Formula  Symmetry  Case  Method  Remark  Result  observed
V2CoNiSi2  P-4m2, tetragonal  +1% biaxial strain in the (001) plane  optB88-vdW  -  D(E) averaged from about 0.2 eV below to about 0.2 eV above EF 1.071 states/eV per atom; largest on-site spin moment 0.312 Bohr magnetons  -
WMoRuCo5  P1, triclinic  -  HISS  doubtful: it includes the strain energy of another functional's geometry  energy per atom referenced to the Amm2 atomic arrangement -2.230 meV/atom  -
CsMnFeCl6  P312, trigonal  -  GGA-PBEsol  not the ground state  average volume per atom 30 Å3/atom  -
HfTaSi  P-62m, hexagonal  -  PET-OMat-S (machine-learned potential)  -  lowest ω_opt(Γ) (< 0 if imaginary) 94.58 cm⁻¹  -
CaMg2Ir  Cmcm, orthorhombic  -  PET-OMAD-S (machine-learned potential)  without LO-TO splitting  highest-frequency Γ mode without LO–TO splitting 289 cm⁻¹  -
tungsten disulphide  -  sheet, +1% biaxial strain in its plane  GFN1-xTB (tight binding)  without LO-TO splitting  highest-frequency Γ mode without LO–TO splitting 443 cm⁻¹  -
FeIr6Cu  P4/mmm, tetragonal  -3.6% uniaxial strain along [110]  SOGGA  doubtful  strain energy per atom 23.87 meV/atom; σ (uniaxial, tension positive) -20.79 GPa  -
Sr2CuAuO4  C2/m, monoclinic  -  GGA-PBEsol  -  E_form -1.6 eV per atom  -
Co4AuSn5  P4/mmm, tetragonal  -  LAK  doubtful: it includes the strain energy of another functional's geometry  E_form 0.4 eV per atom  -
ordered In0.5Ga0.5P0.25Sb0.75  P-4m2, tetragonal  -  N12  without LO-TO splitting  highest-frequency Γ mode without LO–TO splitting 291 cm⁻¹  -
C26H12S8  P-1  at 2 GPa  rVV10  -  calculated band gap 1.1 eV  -
NbRhCo4  F-43m, cubic  spins tetrahedral  DFT-LDA  -  net magnetization 0.0 μB per atom  -
CuBSi4N4  P-43m  -  GGA-PBEsol  -  average volume per atom 25 Å3/atom  -
monoclinic copper germanium sulphide  -  -1% biaxial strain in the (100) plane  SevenNet-0 (machine-learned potential)  -  strain energy per atom 1.403 meV/atom; mean in-plane normal stress in the tension-positive convention -1.194 GPa  -
chalcopyrite cadmium silicon diphosphide  -  +1.5% biaxial strain in the (001) plane  r²SCAN  -  directional harmonic mean hole mass ⟨1/mh*⟩⁻¹ 0.287 m_0; strain energy per atom 2.976 meV/atom; mean in-plane normal stress in the tension-positive convention 1.469 GPa  unstrained CdSiP2 (chalcopyrite, I-42d): hole mass = 0.7 m_e
Nb2FeNi9  P4/mmm  -  r²SCAN  -  average volume per atom 12 Å3/atom  -
Fe2MnPd  Fm-3m, cubic  at 15 GPa  PBEsol+SOC  -  net magnetization 1.8 μB per atom  -
Hf2ScN  R3m, rhombohedral  -  vdW-DF2  -  average volume per atom 18 Å3/atom  -
CuS2  R-3m  -  rev-vdW-DF2  -  average volume per atom 16 Å3/atom  CuS2 (P21): volume = 15.50 Å³/atom (293 K, diffraction)
SrLiSeF  P4/nmm, tetragonal  -  DD-PBE0  -  calculated Eg (direct) 4.782 eV  -
BaRh3Zn2  P6/mmm  -  vdW-DF-C09  -  E_form -0.3 eV per atom  -
Zr2Sn  I4/mcm, tetragonal  -  r²SCAN  -  D(E) averaged from about 0.2 eV below to about 0.2 eV above EF 0.409 states/eV per atom  -
Au2Ag6Bi  Immm  at 6 GPa  HSE  doubtful: the k-mesh, or the interpolation on it, may be too coarse  D(E) averaged from about 0.2 eV below to about 0.2 eV above EF 0.201 states/eV per atom  -
Hf5Ru3  P4/mmm, tetragonal  -  GGA-PBEsol  -  single-crystal elastic constant C33 260.6 GPa; single-crystal elastic constant C44 85.10 GPa; ν (Hill average) 0.286; longitudinal sound speed in the polycrystalline material 4.543 km/s; speed of sound (shear waves, polycrystal) 2.485 km/s; elastic Debye temperature θD 317.3 K  -